Calculated properties

r2SCAN meta-GGA run on cubic WIr3 (Pm-3m, No. 221) finished: K0 = 377 GPa
r²SCAN+U run on monoclinic strontium cobalt tungstate (C2/m, No. 12) finished: maximum local moment m_max = 2.62 μ_B, saturation magnetisation μ_0M_s = 0.00 T, min(E_non-FM) − EFM = -9 meV per magnetic atom; vs experimental value: Sr2CoWO6 (P21/c): ordered moment = 2.35 μB (powder, for Co, 4 K, neutron diffraction)